Comparing methods with experiment: static dielectric constant

dolomite-type BaSn(BO3)2. Experiment gives 8.5 (low-temperature cofired ceramic). Calculations give 10.13 with r²SCAN, 9.9 with r2SCANh and 10.98 with PBEsol.

LiBi4Ta3O14 (C2/c). Experiment gives 65.1 (polycrystal, 97.6% dense, microwave TE01δ dielectric resonator). Calculations give 72.9 with PBEsol, 68.75 with r²SCAN and 66.57 with r2SCAN+D3(BJ).

MgTe2O5 (Pbcn). Experiment gives 10.5 (ceramic, at 5.3 GHz). Calculations give 14.2 with HSE06, 14.6 with r²SCAN and 16.2 with PBEsol.

ferroelectric LiNbO3 (R3c). Measurements give 28 (single crystal, along polar axis). Calculations give 34.8 with HSE06, 39.16 with LDA and 34.3 with PBE0.